Simulation summary

AgBiP<sub>2</sub>Se<sub>6</sub>, free-standing 2D crystal
functional: DFT (PBE)
remark: doubtful
E<sub>vac</sub> − E<sub>CBM</sub>: 4.3 eV

monoclinic S<sub>4</sub>Se<sub>2</sub>Sn<sub>3</sub> [Cm, no. 8]
functional: PBE+D3(BJ)
theoretical density: 5.049 g cm⁻³
mean NN distance: 2.610 angstrom
a-axis lattice constant: 13.40 angstrom
b: 3.722 angstrom
c-axis length: 8.714 angstrom
conventional unit cell angle β: 103.7 degrees

orthorhombic MgNaO<sub>4</sub>V [Cmcm, no. 63], -1% uniaxial strain along [001]
functional: DFT (PBEsol)
maximum first-shell V–neighbour separation r<sub>max</sub>: 1.752 angstrom
mean lateral strain ε<sub>lat</sub>: 0.230 %

orthorhombic TiW [Cmmm, no. 65], -1% biaxial strain in the (001) plane
functional: DFT (PBEsol)
remark: doubtful
energy relative to the unstrained structure: 3.378 meV/atom

rhombohedral Hf<sub>3</sub>PtS<sub>8</sub> [R-3m, no. 166]
functional: PET-MAD-S 1.6 (machine-learned potential)
bulk elastic modulus: 46 GPa

HfZrC2 [P4/mmm], -4.5% uniaxial strain along [100]
functional: DFT (PBEsol)
electronic DOS in a window of about ±0.2 eV centered on the Fermi energy: 0.139 states/eV per atom

trigonal Rh<sub>3</sub>Si<sub>2</sub> [P-3m1, no. 164], +3% biaxial strain in the (10-10) plane
functional: DFT (PBE)
electronic DOS in a window of about ±0.2 eV centered on the Fermi energy: 0.261 states/eV per atom

trigonal CGe<sub>2</sub>PbSi<sub>2</sub> [P3m1, no. 156]
functional: DFT (PBEsol)
a-axis lattice constant: 3.218 angstrom
c-axis length: 12.24 angstrom
theoretical density: 6.362 g cm⁻³
mean NN distance: 2.270 angstrom

GeTiO4 [Cmmm]
functional: rigid-ion Morse (force field)
cell volume per atom: 10 Å3/atom

trigonal ordered Sn<sub>0.25</sub>Si<sub>0.75</sub> [P3m1, no. 156], on the lattice of GeSi3
functional: DFT-LDA
electronic DOS in a window of about ±0.2 eV centered on the Fermi energy: 0.122 states/eV per atom

Sc4InN5 [Immm], -0.8% biaxial strain in the (010) plane
functional: DFT-LDA
cell volume per atom: 11 Å3/atom

4H-CSi, started as P63mc
functional: SCAN
cell volume per atom: 10 Å3/atom
expt.: CSi (R3m): volume = 10.33 Å³/atom (diffraction)

monoclinic Co<sub>3</sub>Ni<sub>3</sub>Pd<sub>2</sub> [Pm, no. 6], +2% biaxial strain in the (001) plane
functional: DFT (PBE)
net spin moment: 1.0 Bohr magnetons per atom

tetragonal HfO<sub>4</sub>Si [I4<sub>1</sub>md, no. 109]
functional: CHGNet 0.3.0 (machine-learned potential)
cell volume per atom: 10 Å3/atom
expt.: HfO4Si (I41/amd): volume = 10.73 Å³/atom (diffraction)

orthorhombic O<sub>3</sub>SrTi [Imma, no. 74]
functional: DFT-LDA
theoretical minimum direct band gap: 1.829 eV
expt.: O3SrTi (cubic perovskite, Pm-3m): smallest direct gap = 3.75 eV (Γ-Γ)

tetragonal NaO<sub>4</sub>Re [I4<sub>1</sub>/amd, no. 141]
functional: vdW-DF
conduction-band effective mass: 3.14 m_e

Mg<sub>2</sub>SSe<sub>6</sub>Sn, free-standing 2D crystal
functional: HSE06@PBE
remark: doubtful
VBM depth below vacuum: 6.7 eV

orthorhombic CSeSnZn [I2<sub>1</sub>2<sub>1</sub>2<sub>1</sub>, no. 24], +0.75% uniaxial strain along [010]
functional: DFT (PBE)
maximum first-shell C–neighbour separation r<sub>max</sub>: 2.185 angstrom
mean lateral strain ε<sub>lat</sub>: -0.276 %

Ta2V3C5 [P-6m2]
functional: DFT (PBE)
theoretical bandgap: 0.0 eV

orthorhombic CrTe<sub>3</sub>Zn<sub>2</sub> [Imm2, no. 44], at 6 GPa
functional: DFT (PBE)
electronic DOS in a window of about ±0.2 eV centered on the Fermi energy: 0.356 states/eV per atom
spin polarization around the Fermi energy: 100 %
max. atomic spin moment m<sub>s</sub>: 3.535 μ_B

hexagonal Co<sub>3</sub>Ge<sub>2</sub>SiTi<sub>3</sub> [P-62m, no. 189]
functional: revPBE
heat of formation: -0.6 eV atom⁻¹

tetragonal O<sub>6</sub>PtSr<sub>2</sub>Te [I4/m, no. 87]
functional: HSE06@PBE
theoretical minimum direct band gap: 0.419 eV

Ba2AlNbO6 [Fm-3m]
functional: GW (G0W0 from PBE)
theoretical bandgap: 4.6 eV

trigonal ordered Ga<sub>0.75</sub>Al<sub>0.25</sub>Te<sub>0.125</sub>Se<sub>0.875</sub> [P3m1, no. 156], +1% biaxial strain in the (10-10) plane, other dimensions held
functional: PBE+D3(BJ)
theoretical minimum direct band gap: 0.526 eV

cubic ordered BaZr<sub>0.5</sub>Ti<sub>0.5</sub>O<sub>3</sub> [Fm-3m, no. 225]
functional: r2SCAN0
theoretical bandgap: 4.9 eV
expt.: BaZr0.5Ti0.5O3 (alloy, Pm-3m): band gap = 3.3 eV (diffuse reflectance)

hexagonal AgK<sub>5</sub>Se<sub>3</sub> [P-62m, no. 189]
functional: DFT (PBE)
heat of formation: -0.9 eV atom⁻¹

orthorhombic AlAs<sub>6</sub>B<sub>5</sub> [Amm2, no. 38], at 2 GPa
functional: GFN1-xTB (tight binding)
cell volume per atom: 16 Å3/atom

Sc4C2TeSe [R3m]
functional: DFT (PBEsol)
theoretical density: 3.929 g cm⁻³
mean NN distance: 2.264 angstrom
a-axis lattice constant: 3.779 angstrom
c-axis length: 84.17 angstrom
average distance from the Sc site to its first coordination shell: 2.206 angstrom

rhombohedral BiSbSe<sub>3</sub> [R3m, no. 160], R3m order with 33% unlike pairs
functional: PBE+D3(BJ)
cell volume per atom: 27 Å3/atom

rhombohedral GeSb<sub>2</sub>Se<sub>2</sub>Te<sub>2</sub> [R-3m, no. 166], at 4 GPa
functional: DFT (PBE)
cell volume per atom: 26 Å3/atom

orthorhombic ordered GaP<sub>0.4</sub>As<sub>0.6</sub> [Imm2, no. 44]
functional: WC
cell volume per atom: 22 Å3/atom

WZrN2 [P63/mmc]
functional: DFT (PBE)
theoretical density: 11.14 g cm⁻³
mean NN distance: 2.231 angstrom
a-axis lattice constant: 2.974 angstrom
c-axis length: 11.80 angstrom
average of the 6 shortest interatomic distances from the Zr site: 2.333 angstrom